Simulation summary

Experiment gives SnSe2 (P-3m1) a formation enthalpy of -124.7 kJ/mol, or -0.4308 eV/atom (298 K). SnSe2 in Fd-3m was studied in MACE-MPA-0 (machine-learned potential), where its enthalpy of formation equals -0.37 eV/atom.
Within DD-RSH-CAM, trigonal sodium lead iridium hydride NaPbIrH6 in P3m1 is found to have a calculated bandgap of 3.43 eV.
monoclinic Pb2Sn2Se2TeS in Cm (+0.8% uniaxial strain along [010]) was studied in rSCAN, where its calculated bandgap equals 0.44 eV.
Within r²SCAN, monoclinic CaZrGeO5 in C2/c (+1.6% biaxial strain in the (001) plane) is found to have an average volume per atom of 13.7 A^3/atom.
Within N12, Sn5Ge4Si in Imm2 is found to have an average volume per atom of 28.2 A^3/atom.
Within HSE, monoclinic Mg4Se3Te in Cm (+1% uniaxial strain along [010]) is found to have a calculated bandgap of 2.98 eV.
tetragonal Hf-V-Mo-Ga compound Hf4VMo3Ga4 in I-42m was studied in PET-OMat-S (machine-learned potential), where its enthalpy of formation equals -0.34 eV/atom.
Within AM05, orthorhombic cadmium mercury sulfide CdHg2S3 in Cmc2_1 is found to have a reciprocal of the direction-averaged inverse hole effective mass of 0.151 m₀.
When Ge (Fd-3m) is measured, the bulk modulus is 76.8 GPa. orthorhombic germanium in Cmcm was studied in GGA-PBEsol, where its bulk elastic modulus equals 59 GPa.
Within LDA, hexagonal SnMoS2Se2 in P-6m2 is found to have an average volume per atom of 20.3 A^3/atom.
monoclinic MoTlOCl4 in C2 was studied in rVV10, where its enthalpy of formation equals -1.38 eV/atom.
Within BEEF-vdW, hexagonal MoPtS2Se2 in P-6m2 (remark: doubtful: it relaxed to a cell whose proportions differ from the given one's by over 8%) is found to have an average volume per atom of 22.2 A^3/atom.
orthorhombic rubidium scandium fluoride RbSc2F7 in Cmmm was studied in r2SCAN+D3(BJ)-ATM, where its average volume per atom equals 14.2 A^3/atom.
tetragonal barium iridium zinc nitride Ba2IrZnN in P4/mmm (+1% uniaxial strain along [110]) was studied in r²SCAN, where its average volume per atom equals 25.5 A^3/atom.
Cu2ZnPbS4 in I-42m was studied in HSE, where its enthalpy of formation equals -0.46 eV/atom.
InAl2As2Bi in Pm was studied in r²SCAN, where its average volume per atom equals 27.4 A^3/atom.
Measurements on Co2C (Pnnm) find a = 4.447, b = 4.371, c = 2.897 Å (X-ray powder diffraction, on the paper's own axes). Measurements on unstrained Co2C (Pnnm) find a density of 7.67 g/cm³ (X-ray density). orthorhombic dicobalt carbide in Pnnm (+1.2% uniaxial strain along [100]) was studied in r²SCAN, where its lattice parameter along the a axis equals 4.371 Å, its b equals 4.300 Å, its lattice parameter c equals 2.843 Å, its calculated density equals 8.072 g/cm^3, its average distance from each atom to its closest neighbor equals 1.882 Å and its min. C–1NN distance equals 1.882 Å.
triclinic cesium bismuth oxide Cs2Bi2O5 in P1 was studied in MACE-MPA-0 (machine-learned potential), where its enthalpy of formation equals -1.37 eV/atom.
Within r²SCAN, monoclinic AlInSi2O7 in C2 is found to have a me* of 0.45 m₀.
rhombohedral gallium aluminum nitride GaAlN2 in R-3m (at 3 GPa) was studied in HSE, where its calculated Eg (direct) equals 4.076 eV.
Within AM05, orthorhombic BaSrPt2Ga2Sn4 in Amm2 is found to have a density of electronic states g(E) within roughly 0.4 eV on either side of the Fermi level of 0.348 states/eV per atom and an enthalpy of mixing ΔH_mix from the I4mm end members BaPtGaSn2 and SrPtGaSn2 of 0.764 meV per atom.
As measured, V2O5 (layered V2O5 (PDF 41-1426), Pmmn) has a highest zone-centre phonon of 996 cm⁻¹ (powder, operando Raman spectroscopy). monoclinic vanadium(V) oxide in C2/m was studied in GGA-PBEsol (remark: without LO-TO splitting), where its top zone-centre optical mode equals 972 cm-1.
Within HSE, orthorhombic Ti-Ni-Al compound TiNiAl2 in Cmcm is found to have an average volume per atom of 14.2 A^3/atom.
Experimentally, KTaO3 (Pm-3m) has a volume of 12.69 Å³/atom (298 K, diffraction). cubic KTO in Pm-3m was studied in PET-OMAD-S (machine-learned potential), where its average volume per atom equals 12.7 A^3/atom.
As measured, unstrained LiNbO3 (R-3) has a highest zone-centre phonon of 738 cm⁻¹ (powder, Raman scattering). Within GGA-PBEsol, ferroelectric LiNbO3 in R3c (-0.5% biaxial strain in the (11-20) plane) (remark: without LO-TO splitting) is found to have a top zone-centre optical mode of 879 cm-1.
tetragonal zirconium cobalt nickel silicide ZrCoNiSi2 in I-4m2 was studied in AM05, where its magnetic moment equals 0.04 μB/atom.
Within r²SCAN, orthorhombic Al4PAs3 in Amm2 (at 4 GPa) is found to have a lowest optical phonon frequency at Γ (imaginary shown as negative) of 74.02 cm-1, a direction-averaged lattice contribution to the thermal conductivity at 300 K of 62.27 W/m-K and a directionally averaged lattice thermal conductivity at 300 K without isotope scattering of 62.27 W/m-K.
trigonal NaGeO6I in P312 (-3% biaxial strain in the (0001) plane) was studied in GGA-PBEsol, where its lowest optical phonon frequency at Γ (imaginary shown as negative) equals 153.3 cm-1.
trigonal vanadium tantalum phosphide VTaP2 in P-3m1 was studied in PET-OMat-S (machine-learned potential) (remark: without LO-TO splitting), where its top zone-centre optical mode equals 469 cm-1.
Within MACE-MPA-0 (machine-learned potential), orthorhombic Ru-Rh-Al compound Ru3RhAl4 in Pmmm is found to have an average volume per atom of 13.6 A^3/atom.
trigonal MgZn3Se2Te2 in P3m1 was studied in MS2, where its average volume per atom equals 26.4 A^3/atom.
Sc6Co4NiPd in I4/mmm was studied in HSE, where its magnetic moment equals 0.15 μB/atom.